DFT results

When the (110) surface of GaAs (F-43m) is measured, the ionisation energy is 5.47 eV ((110) face). Within DFT (PBE), the zinc-blende gallium monoarsenide (110) surface (6.1 Å thick layer) is found to have an IP of 5.02 eV.